Calculated properties

hybrid DFT (HSE06) gives rhombohedral H7Si14C14O3 (space group R-3, rhombohedral) a calculated band gap of 4.17 eV. hybrid DFT (HSE06) predicts that BaCrP (space group P4/nmm) has a calculated band gap of 0.00 eV. DFT (r2SCAN) gives rhombohedral ordered In0.5Al0.5O (space group R-3m, rhombohedral) a calculated band gap of 0.00 eV. DD-r2SCANH with spin-orbit coupling gives orthorhombic Ag3SBr (space group Cmcm, orthorhombic) a calculated band gap of 1.75 eV. As measured, Ag3SBr (cubic anti-perovskite, Pm-3m) has a band gap of 0.97 eV (film, photothermal deflection spectroscopy). PBE0 gives monoclinic Y5AlSi6O21 (space group C2, monoclinic) a calculated band gap of 7.35 eV. DFT (r2SCAN) gives tetragonal ordered Ba0.5Sr0.5RuRhAs2 (space group P-4m2, tetragonal) a calculated band gap of 0.00 eV. G0W0 with spin-orbit coupling gives rhombohedral BaBi2Se4 (space group R-3m, rhombohedral) a calculated band gap of 0.64 eV. DFT (r2SCAN) predicts that monoclinic RbSc4Zr3N8 (space group P2/m, monoclinic) has a calculated band gap of 0.00 eV. DD-r2SCANH with spin-orbit coupling predicts that orthorhombic Na2GaF5 (space group Cmcm, orthorhombic) has a calculated band gap of 12.66 eV. hybrid DFT (HSE06) predicts that NaLi5MgTe4 (space group Cmcm) has a calculated band gap of 3.21 eV. hybrid DFT (HSE06) gives HfZrI8 (space group C2) a calculated band gap of 2.74 eV. hybrid DFT (HSE06) gives PoTe2 (space group P-3m1) (remark: without spin-orbit coupling) a calculated band gap of 0.74 eV. hybrid DFT (HSE06) predicts that rhombohedral AgNbO3 (space group R3c, rhombohedral) has a calculated band gap of 3.70 eV. Measurements on AgNbO3 (phase not stated) find a band gap of 2.86 eV. hybrid DFT (HSE06) predicts that tetragonal Rb2MgSiTe2Se2 (space group P-42_1m, tetragonal) has a calculated band gap of 2.69 eV. DD-r2SCANH with spin-orbit coupling predicts that triclinic Zn20BeS20 (space group P1, triclinic) has a calculated band gap of 3.35 eV. hybrid DFT (HSE06) gives cubic FeHfTe (space group F-43m, cubic) a calculated band gap of 1.83 eV.